With MACE-MPA-0 (machine-learned potential), we obtain for Hf2ZrNb2N5 (R-3m) a formation energy per atom of -1.49 eV/atom.
Calculations on Be2YN2Cl (P-6m2) (keeping the Be2ScN2Cl lattice) with DFT-PBE (remark: doubtful) yield a hole eff. mass (directional harmonic avg.) of 1.009 m_0.
With DFT-PBE, we obtain for MgNiTe4 (P21/c) (remark: doubtful: it includes the strain energy of another functional's geometry) a formation energy per atom of -0.27 eV/atom.
Calculations on LiPdSi2 (Cmcm) with SCAN (remark: doubtful: it includes the strain energy of another functional's geometry) yield a formation energy per atom of -0.31 eV/atom.
Calculations on H (I4/mmm) (+1.2% uniaxial strain along [001]) with DFT-HSE06 yield a theoretical min. direct gap of 11.24 eV. Measurements on unstrained H2 (solid, P63/mmc) find a band gap of 15.0 eV (solid molecular hydrogen).
Calculations on Sr2BiTaO6 (I4/m) with SevenNet-l3i5 (machine-learned potential) (remark: without LO-TO splitting) yield a highest optical phonon frequency at Γ of 749 cm-1.
With DFT-PBE, we obtain for ordered GdGe0.5Si0.5 (Amm2) (+1.6% (001) biaxial strain) a total magnetic moment per atom of 3.62 Bohr magnetons per atom.
Calculations on CdPbAs2 (P-4m2) (external pressure of 2 GPa) with AM05 yield a V/N of 28.7 Å³ per atom.
With DFT-PBEsol, we obtain for brownmillerite barium indate (+1% uniaxial deformation along [100]) a cell parameter a of 16.69 Å, a b-axis length of 6.112 Å, a lattice parameter c of 5.941 Å, a ρ of 6.403 g/cc, a mean nearest-neighbor separation of 2.210 Å and a min. In–1NN distance of 2.049 Å. As measured, Ba2In2O5 (Ima2) has a = 16.754, b = 6.105, c = 5.973 Å (diffraction, on the paper's own axes).
Calculations on an ultrathin sheet of CdInAlO4 with DFT-PBE (remark: doubtful: the gap is so narrow that the bands may be inverted) yield a hole eff. mass (directional harmonic avg.) of 0.590 m_0.
With DFT-r2SCAN, we obtain for zircon (ZrSiO4) (remark: doubtful) an electron effective mass of 3.38 m_0.
Calculations on CsCl-type rubidium chloride with RPBE yield a theoretical band gap of 4.60 eV. Measurements on RbCl (rocksalt, Fm-3m) find a band gap of 8.2 eV (80 K, direct, Γ15(3/2)-Γ1 interband threshold, optical absorption).